1. CuZnIn2 [P63/mmc]: DFT-PBEsol K_0 58 GPa
2. Sc₂AlN₃ [Immm, #71]: evGW@r²SCAN theoretical direct gap E_g,dir 3.253 eV
3. Ti₃Ru₄Cu [R3̄m, #166]: PET-MAD-S 1.6 (machine-learned potential) elastic stiffness constant C44 90.91 GPa, Poisson's ratio (Voigt–Reuss–Hill average) 0.313, longitudinal sound velocity v_l (polycrystalline) 5.582 km s⁻¹, transverse wave speed c_T in a polycrystalline solid 2.912 km s⁻¹, θ_D from the mean sound velocity 402.4 K
4. ordered Cd₀.₄Hg₀.₆S [R3m, #160]: DFT-r2SCAN average volume per atom 25.8 Å3/atom
5. Mo₂RuIr₅Al₄ [I4/mmm, #139]: optPBE-vdW theoretical E_g 0.00 eV
6. MgZnSSe [P-4m2]: DFT-HSE06 theoretical E_g 3.22 eV
7. WZr₄TiN₆ [P4mm, #99], at the lattice parameters of HfZr₄TiN₆: AM05 electronic DOS in a window of about ±0.4 eV centered on the Fermi energy 0.453 states/eV per atom
8. rock salt InAs [Fm3̄m, #225], uniaxial strain ∥ [110]: -3%: r²SCAN+D3(BJ) average volume per atom 22.3 Å3/atom [experiment: unstrained InAs (F-43m): volume 27.79 Å³/atom (diffraction)]
9. La2Si2Te [R-3m]: DFT-r2SCAN resistivity ρ at 300 K 33.6 μΩ·cm
10. BaZn [Pm-3m]: DFT-r2SCAN (remark: without LO-TO splitting) top zone-centre optical mode 99 cm^-1
11. GaAl₄N₂P₃ [I4̄m2, #119], biaxial ε_∥ = -0.8%, (001) plane: DFT-PBEsol strain energy E_s 0.989 meV/atom, mean in-plane stress σ_∥ (positive = tensile) -1.268 GPa
12. Cd₃HgZn₂Se₆ [Cm, #8]: PET-OMat-S (machine-learned potential) average volume per atom 27.8 Å3/atom
13. BaLaIr [P3m1]: DFT-r2SCAN basal-plane ρλ 30.89 10⁻¹⁶ Ω m², (ρλ)_c 40.08 10⁻¹⁶ Ω m²
14. Tl2Ga2S3Te [P3m1]: r²SCAN+D3(BJ) crystal density 5.971 g/cc, average nearest-neighbour interatomic distance 2.552 Å, length of lattice vector a 3.900 Å, c-axis lattice parameter 16.30 Å, mean distance between the thallium site and the 4 closest atoms 2.591 Å
15. SnGeO4 [I-4m2], -0.8% biaxial strain in the (001) plane: DFT-HSE06 theoretical direct gap E_g,dir 3.812 eV
16. ordered In₀.₂Al₀.₈P [R3m, #160], pressure: 4.5 GPa: GFN1-xTB (tight binding) lowest zone-centre optic mode frequency (negative when imaginary) 36.71 cm^-1
17. CdHg₄SeTe₄ [R3m, #160]: DFT-PBEsol average volume per atom 33.3 Å3/atom
18. MnFe3 [Pm-3m]: DFT-PBEsol (remark: doubtful) K_0 218 GPa
19. Zr₂RuPd [Fm3̄m, #225]: r²SCAN-L E_form -0.58 eV atom⁻¹
20. Lu₂AgSn [Fm3̄m, #225], at the lattice parameters of Y₂AgSn: rev-vdW-DF2 electronic DOS in a window of about ±0.2 eV centered on the Fermi energy 1.008 states/eV per atom, average Fermi velocity 3.355 10⁵ m/s
21. PbHgSSe [P3m1]: DFT-PBEsol (remark: doubtful) electron effective mass 0.15 m0
22. Li₂MgBrCl₃ [Amm2, #38]: PET-OMat-S (machine-learned potential) transverse wave speed c_T in a polycrystalline solid 2.237 km s⁻¹, θ_D from the mean sound velocity 268.4 K
23. YGaO3 [R32]: DFT-PBEsol K_0 173 GPa
24. Ti₃Pt₂Si [P4/mmm, #123], at the lattice parameters of Ti₃Pt₂Ga: DFT (LDA) electronic DOS in a window of about ±0.2 eV centered on the Fermi energy 0.935 states/eV per atom
25. Hf₄ZnGaC₂ [P6̄m2, #187]: rVV10 electronic DOS in a window of about ±0.2 eV centered on the Fermi energy 0.506 states/eV per atom
26. NbNiCu₂ [P4mm, #99]: HISS average volume per atom 13.0 Å3/atom
27. B2 RhGa: MS2 average volume per atom 13.5 Å3/atom [experiment: volume 13.55 Å³/atom (diffraction)]
28. CBrN [Pmmn, #59]: DFT (LDA) (remark: doubtful: it relaxed to a cell whose proportions differ from the given one's by over 8%; without LO-TO splitting) top zone-centre optical mode 2194 cm^-1 [experiment: highest zone-centre phonon 2190 cm⁻¹ (polycrystal, 78 K, Raman)]
29. HfPtAl [P6₃/mmc, #194]: MS0 average volume per atom 16.6 Å3/atom
30. PbCr₂I₆ [C2/m, #12]: rVV10 E_form -0.68 eV atom⁻¹
31. SrLaAgAl [F4̄3m, #216], at the lattice parameters of SrLaAgSn: DFT-PBEsol resistivity ρ at 300 K 52.2 μΩ·cm
32. TiAuAl [F4̄3m, #216]: DFT-HSE06 theoretical E_g 1.11 eV